DFT results

According to BLYP+SOC, LaPt2Sn [R-3m, #166] (remark: doubtful: it includes the strain energy of another functional's geometry) has a ΔHf of -0.84 eV/atom.
According to SevenNet-0 (machine-learned potential), Ge4AsP3 [I4mm, #107] has an average volume per atom of 19.6 Å³/atom.
According to vdW-DF3-opt1, Hf2MoPd [P4/mmm, #123] has an average volume per atom of 17.6 Å³/atom.
At the HSE06 level, wurtzite CdO shows a lattice constant a of 3.634 Å, a lattice parameter c of 5.703 Å, a crystallographic density Dx of 6.537 g cm⁻³ and an average nearest-neighbor distance of 2.193 Å. When CdO (Fm-3m) is measured, the density is 8.15 g/cm³ (293 K, crystalline).
According to r²SCAN, ZnSc2GeN4 [I-4] has a lowest optical phonon frequency at Γ (imaginary shown as negative) of 176.9 1/cm.
At the HSE12 level, Ga3As2Sb [Cm, #8] shows a calculated min. direct gap of 0.650 eV.
At the PBEsol level, LiTaRuGe [F-43m, #216] shows a ΔHf of -0.42 eV/atom.
At the PBEsol level, Y3ScO6 [R-3] (-2% uniaxial strain along [11-20]) shows a static εr of 13.5.
According to AM05, WAlO4 [P2_1/c, #14] has an average volume per atom of 10.2 Å³/atom. Experimentally, WAlO4 (C2/m) has a volume of 9.78 Å³/atom (diffraction).
According to PBEsol, Ca4S3Se [Pm-3m, #221] has a ΔHf of -2.17 eV/atom.
At the MS2 level, ZrAuAl [F-43m, #216] shows an average volume per atom of 20.5 Å³/atom.
According to PBEsol, Ba2ScNaO4 [P4/mmm, #123] has a CBM effective mass of 0.42 m_e.
According to PBEsol, TiNb3V2Bi2 [I4mm] has a ΔHf of 0.12 eV/atom.
At the r²SCAN level, LaPdGaN [P4/nmm, #129] shows an average volume per atom of 17.6 Å³/atom.
At the PBEsol level, CuHg2GaS4 [I-4, #82] shows a modulus of rigidity (Hill average) of 24.21 GPa, a Young's modulus (Voigt–Reuss–Hill average) of 65.32 GPa, an elastic stiffness constant C11 of 92.82 GPa, an elastic stiffness constant C12 of 63.65 GPa, an elastic stiffness constant C13 of 62.09 GPa and an elastic stiffness constant C33 of 87.29 GPa.
According to PBEsol, Sc6InAlN8 [R3m, #160] (remark: without LO-TO splitting) has a maximum zone-center phonon frequency (no LO-TO splitting) of 679 1/cm.